antifluorite potassium telluride, +1% biaxial strain in the (110) plane | PBEsol | calculated E$_{gap}$ 2.00 eV
trigonal LaCeO$_3$ in P3m1, trigonal, +2.4% biaxial strain in the (0001) plane | PBE0 | calculated E$_{gap}$ 3.37 eV
cubic manganese(II) chloride in Fm$\bar{3}$m, cubic | HSE06 (remark: not the ground state) | calculated E$_{gap}$ 4.01 eV
CaCdAsI in Pmm2, at 1 GPa | AM05 | calculated E$_{gap}$ 1.13 eV
Cd2ZnCl6, sheet, +1.2% biaxial strain in its plane | WC | calculated E$_{gap}$ 4.23 eV
Al2SbAs in P-4m2 | LDA | calculated E$_{gap}$ 0.64 eV
trigonal Ge$_2$SeCTe$_5$ in P3m1, trigonal | vdW-DF-cx | calculated E$_{gap}$ 0.00 eV
monoclinic ordered Sn$_{0.125}$Ge$_{0.875}$Se in Cm, monoclinic, +1.6% biaxial strain in the (001) plane | rVV10 | calculated E$_{gap}$ 0.93 eV
ordered TiPtS$_2$Te$_{1.5}$Se$_{0.5}$, two-dimensional (2D) nanosheet | PBE | calculated E$_{gap}$ 0.00 eV
orthorhombic ZrSnSe$_4$ in Cmmm, orthorhombic | LDA | calculated E$_{gap}$ 0.00 eV
rhombohedral ordered YSc$_{0.5}$Ga$_{0.5}$N$_2$ in R3m, rhombohedral | PBE | calculated E$_{gap}$ 0.57 eV
cubic carbon in Fd$\bar{3}$m, cubic, +1% biaxial strain in the (001) plane | HSE06@PBE | calculated E$_{gap}$ 4.89 eV; vs experimental value: unstrained C (diamond, Fd-3m): band gap = 5.48 eV (CVD)
rhombohedral CdB$_2$ZrO$_6$ in R$\bar{3}$, rhombohedral, -1% biaxial strain in the (0001) plane | rVV10 | calculated E$_{gap}$ 3.77 eV
hexagonal tungsten mononitride in P6$_3$/mmc, hexagonal | PBE | calculated E$_{gap}$ 0.00 eV
tetragonal Na$_5$CoSO$_2$ in P4/mmm, tetragonal, -1.5% biaxial strain in the (001) plane | vdW-DF-cx | calculated E$_{gap}$ 0.48 eV
orthorhombic AsTaO$_4$ in Cmmm, orthorhombic, started as Cmmm | HSE06@PBE | calculated E$_{gap}$ 2.12 eV
GaSbSeTe2, sheet | r2SCAN | calculated E$_{gap}$ 0.29 eV
rhombohedral ordered Sn$_{0.2}$Si$_{0.8}$C in R3m, rhombohedral | LDA | calculated E$_{gap}$ 0.95 eV
WMo2 in P-3m1 | MS2 | calculated E$_{gap}$ 0.00 eV
3R-molybdenum disulfide | GW (G0W0 from PBE) | calculated E$_{gap}$ 1.21 eV
orthorhombic thallium lead iodide in Cmcm, orthorhombic | r2SCAN | calculated E$_{gap}$ 2.52 eV; vs experimental value: band gap = 2.25 eV (single crystal)
rhombohedral hafnium carbide in R3m, rhombohedral | PBE | calculated E$_{gap}$ 0.66 eV
orthorhombic Cs$_2$MgAsI in Ima2, orthorhombic | LDA | calculated E$_{gap}$ 1.05 eV
trigonal MgCdZnO$_3$ in P3m1, trigonal, +1.5% uniaxial strain along [1-100] | PBE | calculated E$_{gap}$ 0.96 eV